Calculated properties

ordered Ba3Sn0.5Ge0.5O (No. 225) by LDA => arithmetic mean of the Voigt and Reuss shear moduli 28.27 GPa, polycrystalline Young's modulus (Hill) 70.38 GPa, highest Γ-point phonon frequency of the simulation cell 314.4 cm^-1, polycrystalline Poisson's ratio ν (Hill average) 0.245, longitudinal sound velocity v_l (polycrystalline) 3.772 km s⁻¹, transverse acoustic velocity v_T in polycrystalline form 2.193 km s⁻¹
Al6 Ge2 Pd1 (No. 157) by PBEsol => electronic DOS in a window of about ±0.4 eV centered on the Fermi energy 0.327 states/eV per atom
zinc-blende ScN (F-43m) by PBEsol => volume 14.2 Å^3/atom; vs expt.: ScN (Fm-3m): volume = 11.39 Å³/atom (diffraction)
(1 1 1)-oriented AuCu3-type USn3 surface, film thickness 5.2 Å by HLE17 (remark: not the ground state; doubtful) => magnetization M 0.96 Bohr magnetons per atom
(1 1 0)-oriented Al1 Mn1 Pt1 Ti1 surface (No. 216), film thickness 4.2 Å by LDA (remark: doubtful) => magnetization M 0.50 Bohr magnetons per atom
N2 Zr3 (No. 71), neutral Zr monovacancy (VZr) (site 1 of 2), 35-atom host supercell by HSE06 => electronic DOS in a window of about ±0.4 eV centered on the Fermi energy 0.343 states/eV per atom
Bi1 Cs1 Ga1 H1 (No. 156) by MACE-MPA-0 (machine-learned potential) (remark: without LO-TO splitting) => highest optical phonon frequency at Γ 1453 cm^-1
Cd1 Mg3 Se6 Zn2 (No. 8), neutral Se monovacancy (VSe) (site 6 of 6), 36-atom host supercell, chemical potentials taken from the elemental phases by r²SCAN => defect formation energy 4.25 eV
Bi1 Hg7 O8 (No. 8), dopants close together by optB88-vdW (remark: doubtful: it includes the strain energy of another functional's geometry) => E(pair) − E(isolated defects) 0.325 eV
Cu2 Ga4 Ni1 Sr1 (No. 166) by PBEsol (remark: without LO-TO splitting) => highest optical phonon frequency at Γ 208 cm^-1
Al4 Hf1 Ta1 (No. 216), neutral Ta monovacancy (VTa), 24-atom host supercell by HSE06 => electronic DOS in a window of about ±0.4 eV centered on the Fermi energy 0.400 states/eV per atom
Ba2Au2Sn (Immm), (100) surface, 9.5 Å film by vdW-DF3-opt2 (remark: doubtful) => electronic DOS in a window of about ±0.2 eV centered on the Fermi energy 0.561 states/eV per atom
AgCu2AsS4 (Pmn21) by PBEsol (remark: doubtful: two programs disagree under PBEsol) => median of the optical transition energies 2.671 eV
(11-20)-oriented Al1 Co1 Cu2 surface (No. 160), film thickness 3.9 Å by EAM (force field) => surface energy 1.72 J/m2
MgAg2I4 (I-42m) by PET-MAD-S 1.6 (machine-learned potential) => C44 8.81 GPa, highest Γ-point phonon frequency of the simulation cell 256.0 cm^-1, polycrystalline Poisson's ratio ν (Hill average) 0.324, longitudinal sound velocity v_l (polycrystalline) 2.079 km s⁻¹, transverse acoustic velocity v_T in polycrystalline form 1.060 km s⁻¹, Θ_D (elastic) 105.2 K
Cd5 O1 S4 (No. 119) by HISS => calculated band gap E_g 2.21 eV
Mn2 Ni3 Si1 (No. 194), substitutional Cu on the Si site (CuSi), 1 out of 6 by HSE06 => electronic DOS in a window of about ±0.4 eV centered on the Fermi energy 0.333 states/eV per atom, spin polarisation near the Fermi level -7.80 %, net spin magnetisation per cell 56.81 μ_B, maximum site-projected spin moment 4.261 μ_B
Cu2 In1 Mn1 Se4 (No. 121), substitutional Ti on the Mn site (TiMn), 1 out of 4 by r²SCAN+rVV10 => electronic DOS in a window of about ±0.4 eV centered on the Fermi energy 0.336 states/eV per atom, spin polarisation near the Fermi level 54.83 %, net spin magnetisation per cell 13 μ_B, maximum site-projected spin moment 4.294 μ_B
Al1 Ga5 Sb6 (No. 25), substitutional Sn on the Ga site (SnGa) (site 2 of 3), 1 out of 10 by r²SCAN+D3(BJ)-ATM (remark: doubtful) => substitution energy E_sub 1.07 eV
ordered MgZnSn0.5Si0.5O4 (No. 12) by SevenNet-0 (machine-learned potential) => transverse acoustic velocity v_T in polycrystalline form 3.391 km s⁻¹, Θ_D (elastic) 506.7 K
Co5 Cu2 Ni1 (No. 25), neutral Ni monovacancy (VNi), 32-atom host supercell, chemical potentials taken from the elemental phases by r²SCAN => defect formation energy 1.63 eV
B2 PdIn by mTASK => electronic DOS in a window of about ±0.4 eV centered on the Fermi energy 0.290 states/eV per atom
Al1 Fe5 V4 (No. 123) by r²SCAN+rVV10 (remark: doubtful) => electronic DOS in a window of about ±0.2 eV centered on the Fermi energy 0.611 states/eV per atom, spin polarisation near the Fermi level 41.95 %, maximum site-projected spin moment 2.268 μ_B
Ge4 Si3 (No. 119), neutral Si monovacancy (VSi) (site 3 of 3), supercell of 28 atoms, under silicon-rich conditions by PBEsol => defect formation energy 2.53 eV